## ordered W0.75Mo0.25S2 (P-6m2, hexagonal), substitutional As impurity at the S site (site 1 of 4), 1 in 24
rVV10 results
computed widest gap near the Fermi level: 0.371 eV
computed gap between filled and empty levels: 0.000 eV
measured: W0.75Mo0.25S2 (alloy, P63/mmc): optical gap = 1.9 eV (1 layer, reflectance contrast at room temperature)

## zinc-blende boron monoarsenide(1 1 0) slab, 5.1 Å film
PBE results
mean distance to the nearest neighbour: 2.051 Å
distance between the film's outermost nuclei: 3.792 Å
shortest distance between two atoms: 2.037 Å

## fcc nickel(0 0 1) slab, 21.1 Å film
MEAM (force field) results
surface energy: 1.9 J/m²
measured: Ni (Fm-3m): mean surface energy = 1.82 J/m²

## YLuCl6 (C2, monoclinic)
HSE03 results
computed band gap: 5.8 eV

## chalcopyrite copper indium selenide(1 1 0) slab (I-42d, tetragonal), 4.1 Å film
PBE results
electron affinity: 3.9 eV
measured: CuInSe2 (I-42d): electron affinity = 4.58 eV

## BaSrAlNbO6 (I4/mmm, tetragonal)
SevenNet-l3i5 (machine-learned potential) results
formation energy: -2.9 eV per atom

## HfZrTi2O8 (Imm2, orthorhombic)
PBEsol results
formation energy: -3.3 eV per atom

## rock-salt TiN (Fm-3m)
PBEsol results
density of states within about 0.4 eV of the Fermi level: 0.394 states/eV per atom

## NiFe(0 0 1) slab (C2/m, monoclinic), 8.5 Å film
PBEsol results
density of states within about 0.2 eV of the Fermi level: 0.910 states/eV per atom
spin polarisation near the Fermi level: -62.45 %
largest spin moment on one atom: 2.870 μB

## sodium hexafluorobismuthate (Fm-3m, cubic), neutral Na-site vacancy, 32-atom cell
PBEsol results
largest spin moment on one atom: 0.088 μB

## PtSeTe (P3m1, trigonal), 2D slab, 3 layers
r²SCAN+D3(BJ)-ATM results
density of states within about 0.2 eV of the Fermi level: 0.197 states/eV per atom

## theta-Al2Cu, neutral Cu-site vacancy, 24-atom cell
LDA results
density of states within about 0.4 eV of the Fermi level: 0.372 states/eV per atom